Simulation summary

Crystal & Symmetry & Functional & Lattice constant a [Å] & experiment \\
\hline
Heusler Ru2MnSi & Fm-3m & BLYP & 5.997 & a = 5.887 Å (powder) \\